DFT results

## HfSn4Se10 (P-3m1)
DD-RSH-CAM results
calculated largest gap near EF: 1.438 eV
calculated ε(lowest unoccupied) − ε(highest occupied): 1.438 eV

## β-zinc diphosphide
revPBE0 results
calculated largest gap near EF: 2.150 eV
calculated ε(lowest unoccupied) − ε(highest occupied): 2.150 eV
experiment: band gap = 1.6 eV (beta, monoclinic, exciton optical spectroscopy)

## CaAl4O7 (C2/c), Cu substituting for Al (site 2 of 2), 1 in 16
MS-B86bl results
calculated largest gap near EF: 3.228 eV
calculated ε(lowest unoccupied) − ε(highest occupied): 0.914 eV

## YSc5InN7 (Cm)
HSE06 hybrid DFT results
calculated largest gap near EF: 1.574 eV
calculated ε(lowest unoccupied) − ε(highest occupied): 1.574 eV

## BaLaCuS2Se (Cmcm)
DD-PBE0 results
calculated largest gap near EF: 2.448 eV
calculated ε(lowest unoccupied) − ε(highest occupied): 2.448 eV

## Na2HOBr (P21/m), neutral lithium interstitial (Li_{i}), 30-site supercell
TM results
calculated largest gap near EF: 3.577 eV
calculated ε(lowest unoccupied) − ε(highest occupied): 0.000 eV

## monoclinic AlNbO4 (C2/m), Ga substituting for Al, 16.7% Ga
HISS results
calculated largest gap near EF: 6.043 eV
calculated ε(lowest unoccupied) − ε(highest occupied): 6.043 eV

## silver(I) chloride (R3m), bromine-for-chlorine substitution (Br_{Cl}) (site 2 of 3), 1 out of 12
GFN1-xTB (tight binding) results
calculated largest gap near EF: 2.647 eV
calculated ε(lowest unoccupied) − ε(highest occupied): 2.647 eV
experiment: undoped AgCl (Fm-3m): band gap = 3.25 eV (indirect)

## Cd4AsSe2I (I-42m)
HSE06 hybrid DFT results
calculated largest gap near EF: 1.245 eV
calculated ε(lowest unoccupied) − ε(highest occupied): 1.245 eV

## InGa2AlP4 (Pmm2)
vdW-DF3-opt2 results
calculated largest gap near EF: 1.351 eV
calculated ε(lowest unoccupied) − ε(highest occupied): 1.351 eV

## ordered InP0.625Sb0.375 (Pm), neutral antisite antimony on the indium sublattice (Sb_{In}) (site 6 of 8), 32-site supercell
revPBE0+SOC results
calculated largest gap near EF: 0.904 eV
calculated ε(lowest unoccupied) − ε(highest occupied): 0.904 eV

## Tl2CuAsO4 (P21), antimony-for-arsenic substitution (Sb_{As}), 1 out of 4
GW (G0W0@HSE06) results
calculated largest gap near EF: 3.468 eV
calculated ε(lowest unoccupied) − ε(highest occupied): 3.468 eV

## Cu2GaAlS4 (I-42m), chlorine-for-sulfur substitution (Cl_{S}), 1 out of 16
HSE06 hybrid DFT results
remark: doubtful
calculated largest gap near EF: 1.013 eV
net magnetic moment of the simulation cell (spin only): 0.500 Bohr magnetons
largest atomic spin magnetic moment: 0.179 Bohr magnetons

## dimagnesium silicate (P-3m1), silver-for-silicon substitution (Ag_{Si}), 1 out of 4
DSH results
remark: doubtful
calculated largest gap near EF: 5.053 eV
experiment: undoped Mg2SiO4 (forsterite, Pnma): optical gap = 7.5 eV (single crystal, onset of absorption, possibly excitonic, band gap may be higher, optical transmission)

## Sn4Ge4SSe7 (Pm), tellurium-for-selenium substitution (Te_{Se}) (site 5 of 5), 1 out of 14
r2SCAN meta-GGA results
calculated largest gap near EF: 0.912 eV
calculated ε(lowest unoccupied) − ε(highest occupied): 0.912 eV

## ordered Sn0.0625Ge0.6875Si0.25 (P1)
HSE06 hybrid DFT results
calculated largest gap near EF: 0.608 eV
calculated ε(lowest unoccupied) − ε(highest occupied): 0.608 eV

## Ge11Si (R3)
HSE06 hybrid DFT results
calculated largest gap near EF: 0.490 eV
calculated ε(lowest unoccupied) − ε(highest occupied): 0.490 eV

## Zn8SeTe7 (Pmm2), Cu substituting for Zn (site 5 of 6), 1 in 16
HSE06 hybrid DFT results
calculated largest gap near EF: 1.726 eV
calculated ε(lowest unoccupied) − ε(highest occupied): 0.000 eV

## CZSiS (Pmn21), tungsten-for-silicon substitution (W_{Si}), 1 out of 4
evGW0@r²SCAN results
calculated largest gap near EF: 1.362 eV
calculated ε(lowest unoccupied) − ε(highest occupied): 1.362 eV
experiment: undoped Cu2ZnSiS4 (wurtz-stannite, Pmn21): band gap = 2.97 eV (300 K, indirect)

## Bi2Te3, neutral Bi vacancy (5-fold site) in a sheet, 30-atom cell
HSE12 results
calculated largest gap near EF: 1.230 eV
calculated ε(lowest unoccupied) − ε(highest occupied): 1.230 eV
net magnetic moment of the simulation cell (spin only): 1 Bohr magnetons
largest atomic spin magnetic moment: 0.394 Bohr magnetons

## Ba5Hf4S13 (I4/mmm), calcium-for-barium substitution (Ca_{Ba}) (site 2 of 3), 1 out of 10
r2SCAN meta-GGA results
calculated largest gap near EF: 0.933 eV
calculated ε(lowest unoccupied) − ε(highest occupied): 0.933 eV

## LT-TiPtGe, gadolinium-for-titanium substitution (Gd_{Ti}), 1 out of 8
MGGAC results
calculated largest gap near EF: 0.887 eV
calculated ε(lowest unoccupied) − ε(highest occupied): 0.000 eV

## CsCuZrSe3 (Cmcm), neutral vacancy on the cesium sublattice (V_{Cs}), 36-site supercell
vdW-DF2 results
calculated largest gap near EF: 0.431 eV
calculated ε(lowest unoccupied) − ε(highest occupied): 0.000 eV

## In6AlP6As (P1), sulfur-for-phosphorus substitution (S_{P}) (site 4 of 6), 1 out of 12
HSE06 hybrid DFT results
calculated largest gap near EF: 1.233 eV
calculated ε(lowest unoccupied) − ε(highest occupied): 0.000 eV

## GdBi2O4Cl (P4/mmm)
HSE06 hybrid DFT results
calculated largest gap near EF: 2.318 eV
calculated ε(lowest unoccupied) − ε(highest occupied): 2.318 eV
largest atomic spin magnetic moment: 6.841 Bohr magnetons
experiment: band gap = 2.34 eV (powder, diffuse reflectance)

## In4GaAlN6 (P3), neutral oxygen interstitial (O_{i}), 36-site supercell
DFT (PBEsol) results
calculated largest gap near EF: 0.550 eV
calculated ε(lowest unoccupied) − ε(highest occupied): 0.550 eV

## ordered Sr0.8Ca0.2S (I4/mmm), neutral hydrogen interstitial (H_{i}), 30-site supercell
HSE06 hybrid DFT results
remark: doubtful
calculated largest gap near EF: 1.450 eV

## distrontium stannate (P42/ncm)
MS0 results
calculated largest gap near EF: 3.561 eV
calculated ε(lowest unoccupied) − ε(highest occupied): 3.561 eV
experiment: Sr2SnO4 (Cmce): optical gap = 4.6 eV (roughly, at an unstated temperature, by optical absorption)

## Ba2WMoO8 (I-4), nitrogen-for-oxygen substitution (N_{O}) (next to 1 W), 1 out of 16
HSE06 hybrid DFT results
calculated largest gap near EF: 2.516 eV
calculated ε(lowest unoccupied) − ε(highest occupied): 2.169 eV
net magnetic moment of the simulation cell (spin only): 1 Bohr magnetons
largest atomic spin magnetic moment: 0.625 Bohr magnetons

## Rb2SnAs2 (Ibam)
DFT-LDA results
calculated largest gap near EF: 0.735 eV
calculated ε(lowest unoccupied) − ε(highest occupied): 0.735 eV

## TiO2-II (Pbcn), In substituting for Ti, 1 in 16
DFT (PBEsol) results
calculated largest gap near EF: 2.623 eV
calculated ε(lowest unoccupied) − ε(highest occupied): 0.000 eV
experiment: TiO2 (Pbcn): optical gap = 3.18 eV (nanostructure, roughly, taken as an indirect gap, at an unstated temperature, by EELS and diffuse reflectance, on a nanocrystalline powder)

## Pb3SnS4 (P21/m), neutral vacancy on the tin sublattice (V_{Sn}), 32-site supercell
HSE06 hybrid DFT results
calculated largest gap near EF: 0.726 eV
calculated ε(lowest unoccupied) − ε(highest occupied): 0.726 eV